When CuSe2 (Pnnm) is measured, the volume is 20.40 Å³/atom (diffraction). petříčekite (copper diselenide) was studied in DFT (r2SCAN), where its volume equals 19.6 Å³/atom.
When MgRh6As4 (P-6m2) is measured, the volume is 15.03 Å³/atom (diffraction). Within DFT-PBE, MgRh$_{6}$As$_{4}$ [P-6m2, #187] is found to have a volume of 15.5 Å³/atom.
GdSeBr [Pmmn] was studied in r²SCAN+rVV10, where its largest atomic moment equals 6.98 μB, its magnetisation equals 0.00 T and its lead of parallel spins over the best other order equals -4 meV per magnetic atom.
RaThN$_{2}$ [R-3m, #166] was studied in DFT (r2SCAN), where its formation energy equals -1.25 eV/atom.
Within DFT (r2SCAN), Si: the Si(001) surface with 1 C, 2 O and 3 H added, structure ef4863 is found to have an energy from the start of -0.74 eV.
Within r²SCAN, with faces that a learned potential relaxed and DFT didn't, CsZrNi2P2 [P-3m1] (face: (0 0 1)) is found to have a formation energy of a 5 nm particle, from slabs that a learned potential relaxed and DFT didn't of -0.682 eV per atom.
the Al Σ5(210) STGB with H–Y co-segregation was studied in PBE, where its boundary energy equals -0.335 J/m², its segregation energy equals -0.972 eV per solute and its boundary expansion equals 1.11 Å.
Ca$_{3}$GeO$_{5}$ [P6$_{3}$mc, #186] was studied in DFT (r2SCAN), where its formation energy equals -2.87 eV/atom.
Within r²SCAN+rVV10, HfPtPb [Cmcm] is found to have a volume of 22.3 Å³/atom.
Within DFT (r2SCAN), Gd$_{2}$PtAl$_{4}$Si$_{2}$ [I4/mmm, #139] is found to have a magnetic moment of 0.00 μB/atom.
Within DFT (r2SCAN), CuScO$_{3}$ [P6$_{3}$/mmc, #194] is found to have a formation energy of -2.17 eV/atom.
Within DFT (r2SCAN), Cs$_{2}$Cu$_{9}$Se$_{6}$ [P2/m, #10] is found to have a density of 5.90 g/cm³, an energy above competing phases of 1 meV/atom, a cohesive energy of 3.49 eV/atom and a states at Fermi level of 0.30 per eV per atom.
strontium pyroarsenate [C2/m, #12] was studied in DFT (r2SCAN), where its magnetic moment equals 0.00 μB/atom.
Within HSE06, with the vacuum from r²SCAN+rVV10, a (10-10)-oriented InGaO$_{3}$ II surface is found to have an ionisation energy by HSE06 of 7.31 eV and an electron affinity by HSE06 of 3.96 eV.
NaLuO$_{2}$ [P6$_{3}$mc, #186] was studied in DFT (r2SCAN), where its calculated band gap equals 4.29 eV.
Measurements on Li3AlN2 (Ia-3) find a density of 2.33 g/cm³ (cubic, experimental). Within DFT (r2SCAN), lithium aluminum nitride [Ia-3, #206] is found to have a density of 2.41 g/cm³, an energy above competing phases of -154 meV/atom and a cohesive energy of 3.98 eV/atom.
TaVO$_{5}$ [Pnma, #62] was studied in DFT (r2SCAN), where its formation energy equals -2.83 eV/atom.
CuAlP$_{2}$S$_{6}$ [P-3, #147] was studied in HSE06+D3, where its magnetic moment equals 0.00 μB/atom.
The (110) surface of LaRh3B [Pm-3m] was studied in r²SCAN+rVV10, where its surface energy equals 2.21 J/m2.
RbNdO$_{2}$ [R-3m, #166] was studied in hybrid DFT (HSE06) (remark: 4f levels left out), where its calculated least direct gap equals 4.86 eV.
K$_{3}$BO$_{3}$ [P2$_{1}$/c, #14] was studied in r²SCAN+rVV10, where its formation energy equals -2.14 eV/atom.
Within r²SCAN+rVV10, Rb9I7 [Fm-3m] is found to have a magnetic moment of 0.00 μB/atom.
TaC on nitride planes Al·Al·Al·Al·Al·Al·Al·Al·Al·Al on GaN at +0% strain, In in channel plane 4 was studied in DFT-PBEsol (remark: planes in order from the GaN), where its sheet density equals 15.7 10¹²/cm², its mean barrier height equals 2.03 eV, its least buckling of a nitride plane equals 0.57 Å, its depth of the electron gas equals 7.70 Å and its subband splitting equals 0.996 eV.
a (001)-oriented BaMgPt surface [P4/nmm, #129] was studied in DFT (r2SCAN), where its work function equals 2.22 eV.
Within r²SCAN+rVV10, K$_{3}$LuI$_{6}$ [R3, #146] is found to have a density of 3.88 g/cm³, an energy above competing phases of 25 meV/atom and a cohesive energy of 3.20 eV/atom.
Within DFT-PBEsol, SrAl$_{6}$ [Cmmm, #65] is found to have a volume of 20.4 Å³/atom.
Within PBE, the Ir(111)-supported Pt$_{3}$Pd overlayer (applied strain −2%, 35 °C, 100 Pa) is found to have a lowest exchange energy with the second layer of 0.38 eV, a barrier of O + H of 0.86 eV, a barrier of OH + H of 0.30 eV and a log10 of the cleaning time in seconds of 0.84.
Within diode avalanche simulation with ionisation coefficients from HSE06-matched PBE bands and PBE phonons, an Al$_{3}$GaSb$_{4}$ region 0.65 µm thick with a doping level of 1 × 10¹⁵ cm⁻³ is found to have a breakdown voltage of 19.2 V.
Within r²SCAN+rVV10, BaTh₄N₅ [P4/nmm] is found to have a formation energy of -1.64 eV/atom.
Ni$_{6}$BC [Pmn2$_{1}$, #31] was studied in DFT (r2SCAN), where its magnetic moment equals 0.00 μB/atom.
CsAs4O6F [C2] was studied in HSE06+D3, where its calculated least direct gap equals 2.69 eV and its density equals 3.80 g/cm³.
Measurements on Cu (Fm-3m) find a density of 8.93 g/cm³ (wire) and a cohesive energy of 3.49 eV per atom (fcc). copper [Fm-3m, #225] was studied in DFT (r2SCAN), where its density equals 9.22 g/cm³, its energy above competing phases equals 0 meV/atom, its cohesive energy equals 3.89 eV/atom and its states at Fermi level equals 0.28 per eV per atom.